Calculated properties

| Compound | Symmetry | Functional | Remark | Cell volume per atom [Å³ per atom] | measured |
|---|---|---|---|---|---|
| K$_{2}$PdCdHgCl$_{8}$ | Cm | DFT-PBEsol | - | 25.3 | - |
| Cs2SnHgBr6 | R-3 | SevenNet-0 (machine-learned potential) | - | 38.3 | - |
| RhCo$_{3}$Ir$_{5}$ | Imm2 | DFT-PBEsol | doubtful | 12.8 | - |
| ordered ZrAgSi$_{1.5}$Ge$_{0.5}$ | P-4m2 | PET-OMAD-S (machine-learned potential) | - | 16.8 | - |
| CsRbInBiI6 | F-43m | PET-OMat-S (machine-learned potential) | - | 51.9 | - |
| InAlAs2 | P3m1 | hybrid DFT (HSE06) | - | 25.5 | - |
| Mg$_{3}$Al | Fmmm | DFT-PBEsol | doubtful: it relaxed to a cell whose proportions differ from the given one's by over 8% | 20.6 | - |
| B2 TiRu | Pm-3m | SevenNet-0 (machine-learned potential) | - | 14.7 | volume = 14.47 Å³/atom (diffraction) |
| ordered Ta$_{0.75}$Nb$_{0.25}$S$_{2}$ | Immm | DFT-PBEsol | - | 19.7 | - |
| Nb$_{3}$Mo$_{2}$CrC$_{4}$N$_{2}$ | C2/m | hybrid DFT (HSE06) | not the ground state; doubtful | 10.4 | - |
| PdAg3 | P63/mmc | EAM (force field) | - | 16.5 | - |
| MgMn$_{2}$F$_{6}$ | R-3 | DFT-PBEsol | - | 15.2 | - |
| Au | Fm-3m | MACE-MPA-0 (machine-learned potential) | - | 18.1 | volume = 16.88 Å³/atom (293 K, diffraction) |
| FrAg$_{2}$CuS$_{2}$ | C2/m | hybrid DFT (HSE06) | - | 33.0 | - |
| CaCuP$_{2}$ | Cmcm | DFT (r2SCAN) | - | 17.3 | - |
| WSi$_{3}$C$_{4}$ | Fmm2 | DFT (r2SCAN) | doubtful: the cells may be in different spin or electronic states, so their differences needn't come from the stated change | 11.2 | - |